alpha-SnO was studied in r2SCAN+U, where its calculated band gap equals 0.37 eV. Experimentally, it has a band gap of 0.7 eV.

NiPdO2 [R-3m] was studied in r2SCAN, where its calculated band gap equals 0.00 eV.

Within HSE06, Mg4 N6 Sr3 Zn2 [C2/m, monoclinic] is found to have a calculated band gap of 2.48 eV.

ScNb2MoC3H [R3m] was studied in r2SCAN, where its calculated band gap equals 0.00 eV.

Within HSE06, ZnHfN2 [Pna21] is found to have a calculated band gap of 3.65 eV.

Mn1 Sb3 Sn2 Te2 [R-3m, rhombohedral] was studied in r2SCAN, where its calculated band gap equals 0.00 eV.

Ba1 Co1 O8 S2 [R-3, rhombohedral] was studied in HSE06, where its calculated band gap equals 5.02 eV.

As1 Be1 [I4/mmm, tetragonal] was studied in r2SCAN, where its calculated band gap equals 0.00 eV.

O6 S1 Zn7 [P21, monoclinic] was studied in r2SCAN, where its calculated band gap equals 1.48 eV.

In1 P3 S12 Sb2 [I-4, tetragonal] was studied in DD-r2SCANH with spin-orbit coupling, where its calculated band gap equals 2.48 eV.

As1 Sc1 Te1 Zr1 [R3m, rhombohedral] was studied in r2SCAN+rVV10, where its calculated band gap equals 0.00 eV.

Dy1 H1 S1 [P63/mmc, hexagonal] was studied in r2SCAN+rVV10 (remark: 4f levels left out), where its calculated band gap equals 2.45 eV.

Within DD-r2SCANH with spin-orbit coupling, Hf1 N1 Nb1 O1 S2 [P21, monoclinic] is found to have a calculated band gap of 2.42 eV.

Within r2SCAN+rVV10, I2 La1 Se4 Sr2 Y2 [R-3m, rhombohedral] is found to have a calculated band gap of 0.00 eV.

Within HSE06, Nd2 Pb1 S4 [I-42d, tetragonal] (remark: 4f levels left out) is found to have a calculated band gap of 2.69 eV.

Within HSE06, SiSeS [I212121] is found to have a calculated band gap of 3.52 eV.

Within r2SCAN, Ag2 Ga1 In1 Se2 Te2 [C2, monoclinic] is found to have a calculated band gap of 0.64 eV.

Within HSE06, orthoenstatite MgSiO3 is found to have a calculated band gap of 6.77 eV. Experimentally, it has a band gap of 8.8 eV (enstatite, 300 K, normal-incidence specular reflectance).

Within HSE06, YBiB15C11N15H26Te3 [P1] is found to have a calculated band gap of 1.80 eV.

Within HSE06, Cd2 Hg1 Te3 [Cmc21, orthorhombic] is found to have a calculated band gap of 1.06 eV.

Within r2SCAN+rVV10, Ga2Al3Sb3Te3 [P1] is found to have a calculated band gap of 1.05 eV.

As1 P1 Sn1 Zn1 [I212121, orthorhombic] was studied in HSE06, where its calculated band gap equals 1.14 eV.

Within G0W0 with spin-orbit coupling, defect chalcopyrite CdAl2S4 [I-4] is found to have a calculated band gap of 4.68 eV. In experiments on it, the band gap is 3.94 eV (single crystal, 85 K, transmittance and reflectance).

B1 H1 N1 [P21/c, monoclinic] was studied in HSE06, where its calculated band gap equals 5.30 eV.